DFT results

Task: estimate the HISS result for F3OPd (C2/m).
Answer: computed band gap Eg 0.00 eV

Q: What does HSE06@PBE give for Ge3O8Sn5 (P4mm) (33% unlike-species pairs, P4mm ordering)?
A: The computed band gap Eg is 0.68 eV.

Task: estimate the r2SCAN+D3(BJ) result for SiHBr3 (P63) (at 4 GPa).
Answer: computed band gap Eg 4.72 eV

Task: estimate the hybrid DFT (HSE06) result for CdPbSe3Sn (P3m1).
Answer: computed band gap Eg 0.61 eV

Q: What does hybrid DFT (HSE06) give for Cd2SiTe4 (I-42m) (fixed Hg2SiTe4 cell)?
A: The computed band gap Eg is 2.30 eV.

Q: What does hybrid DFT (HSE06) give for Nb2SSe9Sn3 (P3m1)?
A: The computed band gap Eg is 0.00 eV.

Q: What does DFT (PBEsol) give for D019 InTi3 (P63/mmc) ((0001) in-plane biaxial strain of +1%, no out-of-plane cell relaxation)?
A: The computed band gap Eg is 0.00 eV.

Task: estimate the evGW0@r2SCAN result for Cs2PdS2 (Cmc21) (-1.2% (100) biaxial strain).
Answer: computed band gap Eg 2.71 eV

Task: estimate the MS-PBEl result for Hf3Fe2Cu (P4/mmm).
Answer: computed band gap Eg 0.00 eV

Q: What does vdW-DF3-opt1 give for KTlBiH (P3m1) (on the lattice of KInBiH)?
A: The computed band gap Eg is 0.00 eV.

Q: What does rev-vdW-DF2 give for S5Se2TeZr4 (P3m1) (external pressure of 8 GPa)?
A: The computed band gap Eg is 0.00 eV.

Q: What does DFT (PBEsol) give for In2N4SnZn (Pm) (fixed ZnGa2SnN4 cell)?
A: The computed band gap Eg is 0.00 eV.

Task: estimate the BEEF-vdW result for MnSnZn4 (R3m) (fixed MnCu4Sn cell).
Answer: computed band gap Eg 0.00 eV

Task: estimate the optB88-vdW result for C4H4N8 (P21/c) (external pressure of 1 GPa).
Answer: computed band gap Eg 2.28 eV

Q: What does optB86b-vdW give for BFe6N2 (P-31m) (external pressure of 15 GPa)?
A: The computed band gap Eg is 0.00 eV.

Task: estimate the DFT (r2SCAN) result for Cd3Se4Sn (I4/mmm) (-2% (001) biaxial strain).
Answer: computed band gap Eg 0.00 eV

Q: What does DFT (PBEsol) give for Ni7O12Sc (Im-3)?
A: The computed band gap Eg is 0.00 eV.

Task: estimate the DFT (PBEsol) result for Cu2Fe3 (P-3m1).
Answer: computed band gap Eg 0.00 eV

Task: estimate the mBJ result for Be3Pb3S2Se4 (Cm).
Answer: computed band gap Eg 1.63 eV

Measurements on Ag3PS4 (Pmn21) find a band gap of 2.43 eV (powder, diffuse reflectance).
Q: What does DFT (r2SCAN) give for Ag3PS4 (Pmn21)?
A: The computed band gap Eg is 1.59 eV.

Task: estimate the evGW0@r2SCAN result for ScGe2SbTe5 (P3m1) (at 1 GPa) (remark: doubtful).
Answer: computed band gap Eg 0.54 eV

Task: estimate the HSE06+D3(BJ) result for C8H12P4 (P-1) (at 3 GPa).
Answer: computed band gap Eg 2.68 eV

Task: estimate the hybrid DFT (HSE06) result for Cu4Pb4SSe4Te (P-1).
Answer: computed band gap Eg 0.42 eV

Task: estimate the SG4 result for Ge4Hf2Ni4Ti (Immm) (-0.8% uniaxial deformation along [010]).
Answer: computed band gap Eg 0.00 eV